compound	symmetry	method	result	observed
Ba2O(SeO4)	C2/m	r²SCAN0	ion-clamped dielectric constant 2.82; minimum optical phonon frequency at q = 0 45 cm-1; highest zone-centre phonon wavenumber with the longitudinal-optical (LO) correction 971 cm-1	-
AlTaO₄	C2/m, No. 12	DFT (r2SCAN)	ion-clamped dielectric constant 3.65; minimum optical phonon frequency at q = 0 97 cm-1; highest zone-centre phonon wavenumber with the longitudinal-optical (LO) correction 1054 cm-1	-
LaPaTe₄	R3̄m, No. 166	r²SCANh	ion-clamped dielectric constant 11.68; minimum optical phonon frequency at q = 0 45 cm-1; highest zone-centre phonon wavenumber with the longitudinal-optical (LO) correction 171 cm-1	-
B3 BeS	-	DFT (r2SCAN)	ion-clamped dielectric constant 4.94; minimum optical phonon frequency at q = 0 564 cm-1; highest zone-centre phonon wavenumber with the longitudinal-optical (LO) correction 674 cm-1	-
AgAl₃As₂Te₂	P4̄m2, No. 115	hybrid DFT (HSE06)	ion-clamped dielectric constant 7.72; minimum optical phonon frequency at q = 0 36 cm-1; highest zone-centre phonon wavenumber with the longitudinal-optical (LO) correction 383 cm-1	-
Sr6CeO8	Fm-3m	hybrid DFT (HSE06)	ion-clamped dielectric constant 3.27; minimum optical phonon frequency at q = 0 64 cm-1; highest zone-centre phonon wavenumber with the longitudinal-optical (LO) correction 560 cm-1	-
LuAuO₂	R3̄m, No. 166	r²SCANh	ion-clamped dielectric constant 5.12; minimum optical phonon frequency at q = 0 82 cm-1; highest zone-centre phonon wavenumber with the longitudinal-optical (LO) correction 680 cm-1	-
Zn2SiO4	I-42d	DFT (r2SCAN)	ion-clamped dielectric constant 3.22; minimum optical phonon frequency at q = 0 104 cm-1; highest zone-centre phonon wavenumber with the longitudinal-optical (LO) correction 991 cm-1; lowest polar phonon frequency 104 cm-1; static birefringence Δn(0) 0.02	-
ordered Mg₀.₆Hg₀.₄Se	I4̄m2, No. 119	DFT (r2SCAN)	ion-clamped dielectric constant 6.31	-
Ca₂SiB₂O₇	P4̄2₁m, No. 113	r²SCANh	ion-clamped dielectric constant 2.92; minimum optical phonon frequency at q = 0 156 cm-1; highest zone-centre phonon wavenumber with the longitudinal-optical (LO) correction 1358 cm-1	-
Ca2Hf7O16	R-3	DFT (r2SCAN)	ion-clamped dielectric constant 4.23; minimum optical phonon frequency at q = 0 97 cm-1; highest zone-centre phonon wavenumber with the longitudinal-optical (LO) correction 799 cm-1; average polar-mode frequency ⟨ω⟩ 244 cm-1; minimum principal static dielectric constant εs,min 18.3	-
Ba2Hf7O16	R-3	DFT (r2SCAN)	ion-clamped dielectric constant 4.36; minimum optical phonon frequency at q = 0 88 cm-1; highest zone-centre phonon wavenumber with the longitudinal-optical (LO) correction 772 cm-1; average polar-mode frequency ⟨ω⟩ 241 cm-1; minimum principal static dielectric constant εs,min 19.4	-
TlSmTe₂	R3̄m, No. 166	r²SCANh	ion-clamped dielectric constant 8.35; minimum optical phonon frequency at q = 0 41 cm-1; highest zone-centre phonon wavenumber with the longitudinal-optical (LO) correction 160 cm-1	-
PrLuO₃	Pnma, No. 62	r²SCANh	ion-clamped dielectric constant 4.12; minimum optical phonon frequency at q = 0 70 cm-1; highest zone-centre phonon wavenumber with the longitudinal-optical (LO) correction 646 cm-1	-
Hf3TiSn4O12	Pm	r²SCANh	ion-clamped dielectric constant 5.26; minimum optical phonon frequency at q = 0 56 cm-1; highest zone-centre phonon wavenumber with the longitudinal-optical (LO) correction 780 cm-1	-
alpha-Sr₃(PO₄)₂	-	DFT (r2SCAN)	ion-clamped dielectric constant 2.96; minimum optical phonon frequency at q = 0 65 cm-1; highest zone-centre phonon wavenumber with the longitudinal-optical (LO) correction 1154 cm-1; average polar-mode frequency ⟨ω⟩ 89 cm-1	-
Gd₂WO₆	P2₁2₁2₁, No. 19	HSE06, on the structure from r²SCAN+U	ion-clamped dielectric constant 4.17	-
In₂Mo₃O₁₂	Pbcn, No. 60	r²SCANh	ion-clamped dielectric constant 2.87; minimum optical phonon frequency at q = 0 9 cm-1; highest zone-centre phonon wavenumber with the longitudinal-optical (LO) correction 1029 cm-1	-
calcite-type AlBO₃	-	r²SCAN0	ion-clamped dielectric constant 2.91; minimum optical phonon frequency at q = 0 331 cm-1; highest zone-centre phonon wavenumber with the longitudinal-optical (LO) correction 1497 cm-1	-
BaSb₂O₆	P3̄1m, No. 162	hybrid DFT (HSE06)	ion-clamped dielectric constant 3.11; minimum optical phonon frequency at q = 0 89 cm-1; highest zone-centre phonon wavenumber with the longitudinal-optical (LO) correction 694 cm-1	-
hexagonal Ga₂S₃	-	r²SCANh	ion-clamped dielectric constant 5.23; minimum optical phonon frequency at q = 0 46 cm-1; highest zone-centre phonon wavenumber with the longitudinal-optical (LO) correction 434 cm-1	Ga2S3 (γ, F-43m): electronic permittivity 5.8 (298 K, infrared reflectivity)
SrSnTeO₆	P312, No. 149	DFT (r2SCAN)	ion-clamped dielectric constant 3.23; minimum optical phonon frequency at q = 0 127 cm-1; highest zone-centre phonon wavenumber with the longitudinal-optical (LO) correction 708 cm-1	-
KLa₂NbO₆	C2/m, No. 12	hybrid DFT (HSE06)	ion-clamped dielectric constant 3.65; minimum optical phonon frequency at q = 0 92 cm-1; highest zone-centre phonon wavenumber with the longitudinal-optical (LO) correction 857 cm-1	-
Cs₂HgGeTe₄	I4̄2m, No. 121	DFT (r2SCAN)	ion-clamped dielectric constant 6.82	-
Ca3Mg5Si8O24	P1	hybrid DFT (HSE06)	ion-clamped dielectric constant 2.74; minimum optical phonon frequency at q = 0 82 cm-1; highest zone-centre phonon wavenumber with the longitudinal-optical (LO) correction 1140 cm-1	-
LaCu₃S₃	P3̄1m, No. 162	hybrid DFT (HSE06)	ion-clamped dielectric constant 7.33; minimum optical phonon frequency at q = 0 72 cm-1; highest zone-centre phonon wavenumber with the longitudinal-optical (LO) correction 319 cm-1	-
wurtz-stannite Cu₂MnSiS₄	-	PBEsol+U, on the structure from r²SCAN	ion-clamped dielectric constant 7.40	-
rhombohedral LaAlO₃	-	DFT (r2SCAN)	ion-clamped dielectric constant 4.40; minimum optical phonon frequency at q = 0 33 cm-1; highest zone-centre phonon wavenumber with the longitudinal-optical (LO) correction 767 cm-1	electronic permittivity 4.51 (perovskite, single crystal, FTIR reflectivity with factorized TO-LO fit)
wolframite-type MgWO4	P2/c	r²SCAN+U	ion-clamped dielectric constant 4.06; minimum optical phonon frequency at q = 0 101 cm-1; highest zone-centre phonon wavenumber with the longitudinal-optical (LO) correction 924 cm-1; average polar-mode frequency ⟨ω⟩ 305 cm-1	-
KNa₂ErI₆	C2, No. 5	DFT (r2SCAN)	ion-clamped dielectric constant 3.38	-
ZnMnTi2O6	R3	HSE06, on the structure from r²SCAN+U	ion-clamped dielectric constant 5.15	-
delafossite LuAgO₂	R3̄m, No. 166	r²SCANh	ion-clamped dielectric constant 4.51; minimum optical phonon frequency at q = 0 76 cm-1; highest zone-centre phonon wavenumber with the longitudinal-optical (LO) correction 650 cm-1	-